{"compound": "Al1 Hf1 Re3 Sc1", "space_group": "#186", "method": "DFT (PBEsol)", "average formation energy E_f for a vacancy set [eV]": 3.44}
{"compound": "Bi1 Li1 Mo1 O6 Sr1", "space_group": "#33", "method": "DFT (r2SCAN)", "self-trapping energy EST of a hole [eV]": 0.53, "hole polaron level depth (ε_pol − E_VBM) [eV]": 1.20}
{"compound": "Co6 Ge6 Li1", "space_group": "#191", "method": "DFT (r2SCAN)", "net magnetic moment μ [μB/atom]": 0.00}
{"compound": "Al7 Cu6 Ge1 H1 O16", "space_group": "#6", "method": "r2SCAN+U+rVV10", "bulk elastic modulus [GPa]": 119}
{"compound": "Ni9 Pr1 Si2", "space_group": "#141", "method": "DFT (r2SCAN)", "enthalpy of formation [eV/atom]": -0.43}
{"compound": "NbAl12", "space_group": "R-3", "method": "DFT (r2SCAN)", "shear elastic modulus [GPa]": 43, "Young's modulus [GPa]": 113}
{"compound": "CaSi2", "space_group": "I41/amd", "method": "DFT (r2SCAN)", "average volume per atom [Å3/atom]": 20.4, "experiment": "CaSi2 (P-3m1): volume 22.25 Å³/atom (diffraction)"}
{"compound": "As1 Br3 Rb4(10-1)", "space_group": "#4", "method": "r2SCAN+rVV10", "remark": "perhaps lowered by a distortion", "E_surf [J/m²]": 0.23}
{"compound": "UO2Cl2·H2O", "space_group": "#11", "method": "hybrid DFT (HSE06)", "computed direct band gap [eV]": 4.26, "computed E_gap with SO coupling [eV]": 3.86}
{"compound": "Zn15Hf16OsO48", "space_group": "R3", "system": "(10-14) surface", "method": "DFT (r2SCAN)", "E_surf [J/m²]": 1.48}
{"compound": "MgCr4Pd5Pt2", "space_group": "P4/mmm", "method": "DFT (r2SCAN)", "net magnetic moment μ [μB/atom]": 0.00}
{"compound": "Ca6 Cr5 Fe1 O24", "space_group": "#119", "system": "element: O", "method": "r2SCAN+U", "surface oxygen vacancy formation energy [eV]": 0.47}
{"compound": "Ge2 O6 Sn1", "space_group": "#136", "method": "DFT (r2SCAN)", "bulk elastic modulus [GPa]": 234}
{"compound": "K1 Sb3 Sn2 Ti3", "space_group": "#191", "method": "r2SCAN+rVV10", "average volume per atom [Å3/atom]": 25.6}
{"compound": "tetragonal silicon disulfide", "system": "P incorporated on the S sublattice", "method": "the study of a defect (r2SCAN, against HSE06's band edges)", "defect formation energy at mid-gap under the most favorable growth conditions [eV]": 1.26}
{"compound": "Ag2 O7 Ru2", "space_group": "#227", "system": "neutral O vacancy, O-rich", "method": "r2SCAN+U", "energy of formation [eV]": 1.19}
{"compound": "ScNiB3", "space_group": "P-6m2", "system": "(0001) surface", "method": "RPBE", "DFT (RPBE) adsorption energy for H* [eV]": -0.53, "RPBE-calculated adsorption energy E_ads for OH [eV]": -0.53, "RPBE adsorption energy difference ΔE_H − ΔE_OH [eV]": 0.00}
{"compound": "Mg6Cu16Si7", "space_group": "Fm-3m", "method": "DFT (r2SCAN)", "density [g/cm^3]": 5.81, "formation energy with respect to competing phases [meV per atom]": -13, "cohesive energy (E_coh) [eV/atom]": 3.82, "DOS at EF [per eV per atom]": 0.19, "experiment": "density 5.57 g/cm³ (Th6Mn23 type)"}
{"compound": "Be1 Ca2 P4 Zn3", "space_group": "#11", "method": "evGW0", "computed band gap Eg [eV]": 1.84}
{"compound": "Hf1 Mo1 Na2 O6", "space_group": "#163", "method": "hybrid DFT (HSE06)", "computed direct band gap [eV]": 4.21}
{"compound": "Cl5 Sr2 Tl1(100)", "space_group": "#14", "method": "r2SCAN+rVV10", "E_surf [J/m²]": 0.38}
{"compound": "Al1 Cu1 Hf2 N4", "space_group": "#156", "method": "hybrid DFT (HSE06)", "computed direct band gap [eV]": 2.39, "computed E_gap with SO coupling [eV]": 2.07}
{"compound": "Al1 In2 Mg3 P3 S1 Se2", "space_group": "#31", "method": "r2SCAN+rVV10", "enthalpy of formation [eV/atom]": -0.96}
{"compound": "Co2Ga2SnGe", "space_group": "R3m", "method": "RPA on RPBE's orbitals, for PBEsol's lowest face", "γ_RPA [J/m²]": 1.04}
{"compound": "Ge2 Ir2 K1(001)", "space_group": "#139", "method": "DFT (r2SCAN)", "work function Φ [eV]": 1.69}
{"compound": "Pd1 Ta3", "space_group": "#129", "method": "DFT (r2SCAN)", "net magnetic moment μ [μB/atom]": 0.00}
{"compound": "Al4 In1 Rh6 Sn1(001)", "space_group": "#47", "system": "sites: 2", "method": "RPA, on RPBE's structures", "RPA adsorption energy of CO [eV]": -0.13}
{"compound": "ordered Ba0.5Sr0.5ZrNbGeO", "space_group": "#129", "method": "DFT (r2SCAN)", "density [g/cm^3]": 6.71, "formation energy with respect to competing phases [meV per atom]": 105, "cohesive energy (E_coh) [eV/atom]": 5.69, "DOS at EF [per eV per atom]": 0.53}
{"compound": "ordered TaRu2Sn0.5Ge0.5", "space_group": "#164", "method": "DFT (r2SCAN)", "average volume per atom [Å3/atom]": 16.3}
{"compound": "B8 Bi2 Sc5", "space_group": "#187", "method": "r2SCAN+rVV10", "average volume per atom [Å3/atom]": 13.6}
{"compound": "Ba16 Gd1 O40 Sc15", "space_group": "#6", "method": "DFT (r2SCAN)", "enthalpy of formation [eV/atom]": -3.39}
{"compound": "Cu1 Na2 Se4 V1", "space_group": "#5", "method": "DD-r2SCANH with spin-orbit coupling", "computed band gap Eg [eV]": 1.95}